First-principles data

crystal; symmetry; system; theory; remark; V/N [Å3/atom]; measured
CaH2; Fm-3m; (001) biaxial strain, ε = +0.5%; r2SCAN; -; 13.4; unstrained CaH2 (Pnma): volume 11.98 Å³/atom (diffraction)
Ba2Sr2SnS5; P1; -; PET-OMat-S (machine-learned potential); -; 30.1; -
MoRu2Ni; P4/mmm; -; AM05; -; 12.9; -
ZrTi2Pd5; Imm2; -; r2SCAN; -; 16.1; -
Ba2TlNbO6; R-3; -; HSE06; -; 14.8; -
C14H8O2; P2_1/c; at 1 GPa; PET-OMat-S+D3(BJ) (machine-learned potential); doubtful: it relaxed to a cell whose proportions differ from the given one's by over 8%; 8.9; C14H8O2 (P21/c) at ambient pressure: volume 9.93 Å³/atom (260 K, diffraction)
Nb2Rh2AlSb; I-42d; -; r2SCAN; -; 18.7; -
Ba2CaScTi2O9; P-3m1; -; HSE06; -; 12.8; -